Computed values

Crystal & Space group & Case & observed & Theory & Remark & Result \\
\hline
L12 Pt3Fe & Pm-3m & external pressure of 10 GPa & Pt3Fe (Pm-3m) at ambient pressure: ordered moment 3.3 μB (for Fe, neutron diffraction) & DFT (PBEsol) & not the ground state & density of states within about 0.2 eV of the Fermi level 1.188 states/eV per atom; mean Fermi velocity 3.127 10⁵ m/s; spin polarisation near the Fermi level -41.24 %; largest spin moment on one atom 3.101 μB \\
MgFePd6 & Cmmm & - & - & r2SCAN meta-GGA & - & magnetic moment 0.61 μB/atom \\
CrV3 & P4/nmm & - & - & DFT-LDA & - & density of states within about 0.2 eV of the Fermi level 1.280 states/eV per atom \\
Ga2Ni4ZrHf3Sb2 & C2 & +2.4% strain along the [001] axis, no transverse cell relaxation & - & HSE06 hybrid DFT & - & calculated smallest direct gap 0.558 eV; energy relative to the unstrained cell 7.441 meV/atom; uniaxial stress, positive in tension 5.787 GPa \\
C18H12N6NiS4 & P-1 & external pressure of 2 GPa & - & HSE06+D3(BJ) & - & calculated smallest direct gap 2.090 eV \\
C8H18N2O4 & C2/m & at 6 GPa & - & HSE12 & - & calculated band gap 6.84 eV \\
AuSc2Mg2 & I4/mmm & - & - & HSE06 hybrid DFT & - & calculated band gap 0.00 eV \\
TiTa2Si3C6 & P3m1 & biaxially strained by +3% in the (11-20) plane & - & PET-OMat-S (machine-learned potential) & - & energy relative to the unstrained cell 26.39 meV/atom; mean in-plane stress, positive in tension 11.24 GPa \\
Zn3SSeTe & Imm2 & uniaxially strained by +1.5% along [010] & - & HSE06@PBE & - & calculated smallest direct gap 1.942 eV \\
K2VCl5Br & I4mm & on the lattice of Tl2VCl5Br & - & HSE06 hybrid DFT & - & magnetic moment 0.11 μB/atom \\
Ge3C2 & I-4m2 & - & - & DFT (PBEsol) & doubtful & density of states within about 0.2 eV of the Fermi level 0.356 states/eV per atom \\
CoCu2 & I4/mmm & - & - & DFT (PBEsol) & - & density of states within about 0.2 eV of the Fermi level 0.851 states/eV per atom; mean Fermi velocity 3.423 10⁵ m/s; spin polarisation near the Fermi level -59.87 %; largest spin moment on one atom 1.571 μB \\
PbCu2BeS4 & I-42m & - & - & SevenNet-0 (machine-learned potential) & - & bulk modulus 76 GPa \\
paramontroseite VO2 & - & biaxially strained by -1.6% in the (010) plane & unstrained VO2 (Pnma): volume 11.21 Å³/atom (diffraction) & r2SCAN meta-GGA & - & volume 10.2 Å³/atom \\
CoScBC & Pm & Pm atomic arrangement with 33% mixed pairs & - & r2SCAN+rVV10 & - & volume 10.9 Å³/atom \\
TiZrThO6 & Cm & uniaxially strained by +1.6% along [100] & - & DFT (PBEsol) & - & hole mass (harmonic mean over directions) 1.446 m_e; energy relative to the unstrained cell 1.705 meV/atom; uniaxial stress, positive in tension 2.560 GPa \\
W2Ti2S3Te5 & P3m1 & - & - & HSE12s+SOC & - & density of states within about 0.4 eV of the Fermi level 0.220 states/eV per atom \\
FeBr2 & C2/m & - & - & rVV10 & not the ground state & mean distance from the Fe site to its 6 nearest neighbours 2.640 Å \\
Cu2BiAlSe4 & I-42m & - & - & DFT (PBEsol) & doubtful: the gap is so narrow that the bands may be inverted & electron effective mass 0.67 m_e \\
TiAg2N2 & P-3m1 & - & - & r2SCAN meta-GGA & - & volume 12.5 Å³/atom \\
CoZr2Ge2 & C2/m & - & - & r2SCAN meta-GGA & - & volume 16.8 Å³/atom \\
Ga3In2As4Sb & I-4m2 & +2% strain along the [100] axis, no transverse cell relaxation & - & DFT (PBEsol) & - & energy relative to the unstrained cell 3.136 meV/atom; uniaxial stress, positive in tension 2.021 GPa \\
In4AlP3Sb2 & Imm2 & at 8 GPa & - & r2SCAN meta-GGA & - & volume 25.3 Å³/atom \\
CdO & Fm-3m & - & band gap 0.84 eV (100 K, thermoreflectance) & vdW-DF3-opt1 & - & calculated band gap 0.00 eV \\